{"compound": "hexagonal NbC", "space_group": "P63/mmc, No. 194", "method": "PET-OMAD-S (machine-learned potential)", "shear modulus (Hill average) [GPa]": 148.1, "Young's modulus (Hill average) [GPa]": 378.7, "elastic constant C11 [GPa]": 508.8, "elastic constant C12 [GPa]": 165.8, "elastic constant C13 [GPa]": 162.3, "elastic constant C33 [GPa]": 567.5, "experimental value": "NbC (Fm-3m): Young's modulus 488 GPa (room-temperature experiment of Brown et al. 1966); NbC (cubic, Fm-3m): shear modulus 200 GPa (293 K)"}
{"compound": "antifluorite Na2S", "method": "PBE0@PBE", "calculated band gap [eV]": 4.20}
{"compound": "CuCl", "space_group": "F-43m", "system": "on the lattice of CuBr", "method": "r²SCAN", "calculated smallest direct gap [eV]": 0.666, "experimental value": "unstrained CuCl (zincblende, F-43m): band gap 3.4 eV"}
{"compound": "tetragonal ordered Ta0.5Nb0.5", "space_group": "P4/nmm, No. 129", "method": "GGA-PBEsol", "calculated band gap [eV]": 0.00}
{"compound": "rutile GeO2", "method": "r2SCAN+D3(BJ)", "volume [Å³/atom]": 9.4, "experimental value": "volume 9.26 Å³/atom (diffraction)"}
{"compound": "tetragonal RbN3", "space_group": "P4/mmm, No. 123", "system": "biaxial ε_∥ = +1.5%, (100) plane", "method": "r2SCAN+D3(BJ)", "volume [Å³/atom]": 19.4}
{"compound": "cubic Sc3PbC", "space_group": "Pm-3m, No. 221", "method": "GGA-PBEsol", "bulk modulus [GPa]": 105}
{"compound": "trigonal WSi3C4", "space_group": "P3m1, No. 156", "method": "LDA", "density of states within about 0.2 eV of the Fermi level [states/eV per atom]": 0.221}
{"compound": "cuprostibite (Cu2Sb)", "method": "PET-OMAD-S (machine-learned potential)", "bulk modulus [GPa]": 98}
{"compound": "trigonal CaMg2Sb2", "space_group": "P-3m1, No. 164", "system": "biaxial ε_∥ = -0.5%, (0001) plane", "method": "GGA-PBEsol", "strain normal to the (0001) plane [%]": 0.335}
{"compound": "Zr3Hf", "space_group": "Pm-3m", "method": "revPBE", "density of states within about 0.2 eV of the Fermi level [states/eV per atom]": 1.529, "mean Fermi velocity [10⁵ m/s]": 4.211}
{"compound": "hcp Cd", "system": "under 4 GPa", "method": "GGA-PBEsol", "remark": "doubtful: the cell's symmetry or starting geometry may have kept it from a lower structure; without LO-TO splitting", "highest zone-center phonon frequency [cm-1]": 148}